DFT results

PET-OMAD-S (machine-learned potential) gives MgScTe₂I (P2/m, #10) a lowest q = 0 optical phonon frequency ν_opt (minus sign if imaginary) of -133.2 cm-1.

PBE+U predicts that Li2NiMn3O8 (R-3m) has a total magnetic moment per atom of 0.00 μ_B/atom. When LiNi0.5Mn1.5O4 (cation-ordered cubic spinel, P4332) is measured, the saturation moment per atom is 0.4571 μB (powder, 2 K, VSM magnetization isotherm).

PET-OMAD-S (machine-learned potential) gives ZrSi₅N₈ (I4̄, #82) a lowest q = 0 optical phonon frequency ν_opt (minus sign if imaginary) of 79.92 cm-1.

PET-MAD-S 1.6 (machine-learned potential) gives Ga₂PSb (P3m1, #156) a ΔE_f of -0.28 eV/atom.

rigid-ion Morse (force field) predicts that Ca₂TiSnO₆ (Pmm2, #25) (remark: doubtful) has a modulus of rigidity (Hill average) of 99.30 GPa, a VRH Young's modulus of 248.5 GPa, a polycrystalline Poisson's ratio ν (Hill average) of 0.251, a speed of sound (longitudinal, polycrystalline) of 8.003 km s⁻¹, a transverse elastic wave velocity in the polycrystal of 4.612 km s⁻¹ and a Θ_D (elastic) of 662.5 K.

GGA-PBE predicts that Mg₂Mn₆Pt₄Si (Fd3̄m, #227) has a maximum atom-resolved spin moment of 3.930 μ_B.

LAK gives LaBiAl₂O₆ (P4/mmm, #123) (cell parameters taken from LaYAl₂O₆) an electron effective mass m* of 0.46 mₑ.

HSEsol gives a sheet of SnPbTe₂ (remark: doubtful) an ionization potential of 4.58 eV.

r²SCAN predicts that TiZrO₄ (Pmn2₁, #31) has a ΔE_f of -3.51 eV/atom. As measured, TiZrO4 (Pbcn) has a formation enthalpy of -2024.1 kJ/mol, or -3.4964 eV/atom (298 K).

PET-OMat-S (machine-learned potential) gives In₂PtBi₂ (C2/c, #15) a lowest q = 0 optical phonon frequency ν_opt (minus sign if imaginary) of 36.22 cm-1.

GGA-PBE gives Pd6GeSi2 (P-6) (+3% biaxial strain in the (0001) plane) a length of lattice vector a of 6.822 Å, a c of 3.323 Å, a theoretical density of 9.511 g cm⁻³, a mean NN distance of 2.500 Å, a shortest bond length from Pd to its first coordination sphere of 2.449 Å and a maximum first-shell Pd–neighbour separation r_max of 2.947 Å.

LDA predicts that B2 AuZn (Pm3̄m, #221) (P = 15 GPa) has a near-Fermi-level density of states (DOS, window half-width ≈ 0.2 eV) of 0.217 states/eV per atom and an average electron speed at the Fermi level of 15.56 10⁵ m/s.

PBE+D3(BJ) predicts that hafnium(IV) telluride (HfTe₂) (P3̄m1, #164) (uniaxially strained by +1.2% along [0001]) has a mean lateral strain ε_lat of -0.158 %.

r²SCAN predicts that KBiHf₂O₆ (Fm3̄m, #225) has a length of lattice vector a of 8.212 Å, a theoretical density of 8.407 g cm⁻³ and a mean NN distance of 2.223 Å.

r²SCAN gives GdB₃C₃ (R3m, #160) a ΔE_f of -0.20 eV/atom.

GGA-PBEsol gives Mg₃Zn₂CdS₃Se₃ (P31m, #157) (uniaxially strained by +2.4% along [0001]) a mean lateral strain ε_lat of -0.672 %.